First-principles data

Within DSH, Sr6ZrSe8 (Fm-3m) (using the Ca6ZrSe8 cell parameters) is found to have a computed direct band gap of 3.089 eV.

ordered GaSe0.75S0.25 (P63mc) (ε_biax = +2.4% in the (0001) plane) was studied in HSE06+D3(BJ), where its computed Eg equals 1.38 eV.

In4As2PSb (I-4) (ε_biax = +2% in the (001) plane) was studied in DFT (r2SCAN), where its strain component in the direction normal to (001) equals -2.184 %.

Within HSE12s, Rh2PtCuAl4 (C222) is found to have a mean density of states in a window of roughly ±0.2 eV centred on EF of 0.236 states/eV per atom.

TiTeS (Cm) was studied in r2SCAN+D3(BJ), where its enthalpy of formation equals -1.08 eV per atom.

Within DFT (PBEsol), Au2AgZn (P4/mmm) is found to have an electron-phonon resistivity at 300 K of 4.8 μΩ-cm.

CaBiPO6 (P312) was studied in AM05, where its relative permittivity εr (electronic contribution, averaged over directions) equals 4.363, its long-wavelength refractive index n∞ averaged over polarisation directions equals 2.089 and its signed birefringence (nε − nω) equals -0.438.

Within r2SCAN+D3(BJ), bismuthinite (bismuth trisulfide) (+1.5% biaxial strain parallel to (100), zero out-of-plane strain) is found to have a lowest zone-centre optic mode frequency (negative when imaginary) of 14.37 cm⁻¹.

Within DFT (PBEsol), LiScPtSi (F-43m) (+2% biaxial strain parallel to (001), zero out-of-plane strain) is found to have a computed Eg of 1.14 eV.

Within DFT (PBEsol), InGaBAlAs4 (Pm) is found to have an atomic volume of 21.5 Å3/atom.

In experiments on SrBiO3 (P21/c), the volume is 15.38 Å³/atom (diffraction). SrBiO3 (R-3) was studied in SevenNet-l3i5 (machine-learned potential), where its atomic volume equals 16.3 Å3/atom.

Within HSEsol, ScAlB4 (P6/mmm) (1/1 superlattice) is found to have a mean density of states in a window of roughly ±0.4 eV centred on EF of 0.147 states/eV per atom.

Within DFT (PBEsol), Hf2TaNbGe2 (Immm) is found to have an enthalpy of formation of -0.65 eV per atom.

MgZrNi2 (P4/mmm) was studied in DFT (LDA), where its enthalpy of formation equals -0.31 eV per atom.

Within GFN1-xTB (tight binding), Al6As5Sb (P3m1) (remark: without LO-TO splitting) is found to have a highest-frequency Γ mode without LO–TO splitting of 410 cm⁻¹.

K2PbGeBr6 (R3) (at 6 GPa) was studied in PET-MAD-S 1.6 (machine-learned potential), where its atomic volume equals 27.9 Å3/atom.

Within hybrid DFT (HSE06), Cu2SiS3 (Imm2) is found to have an enthalpy of formation of -0.57 eV per atom.

TiTaMo6 (Amm2) was studied in DFT (r2SCAN), where its electron-phonon coupling constant λ equals 0.282 and its mean free path of electrons at 300 K equals 14.24 nm.

Within DFT (PBEsol), LiB (P63/mmc) is found to have a computed Eg of 0.00 eV.

When unstrained ZnTiO3 (R-3) is measured, the band gap is 3.1 eV. Within r2SCAN+D3(BJ)-ATM, ilmenite-type zinc metatitanate (R-3) (+2.4% biaxial strain parallel to (0001), zero out-of-plane strain) is found to have a computed Eg of 3.45 eV.

Within DFT (r2SCAN), ordered TiSi0.5Ge1.5 (Cm) is found to have a mean density of states in a window of roughly ±0.2 eV centred on EF of 0.499 states/eV per atom, a Drude plasma energy ħω_p averaged over directions of 5.996 eV and a ⟨ρλ⟩ (orientational average) of 9.687 10⁻¹⁶ Ω m².

Within DFT (PBEsol), TiMnAlGa (I4/mmm) is found to have a D_calc of 5.904 g cm⁻³, an average nearest-neighbor distance of 2.623 Å, a lattice constant a of 3.880 Å, a c lattice constant of 14.91 Å, an avg. distance from Al to its 12 NNs of 2.710 Å and an avg. distance from Ga to its 12 NNs of 2.709 Å.

PbZn2CdSe2Te2 (Cm) was studied in DFT (r2SCAN), where its atomic volume equals 29.3 Å3/atom.

Ba2SrAs2 (P-3m1) was studied in MACE-MPA-0 (machine-learned potential), where its C44 equals 18.57 GPa, its highest zone-center phonon frequency of the computed cell equals 135.0 cm⁻¹, its Hill-averaged Poisson ratio equals 0.332, its polycrystalline P-wave velocity equals 2.899 km s⁻¹, its transverse elastic wave velocity in the polycrystal equals 1.453 km s⁻¹ and its ΘD (elastic) equals 145.4 K.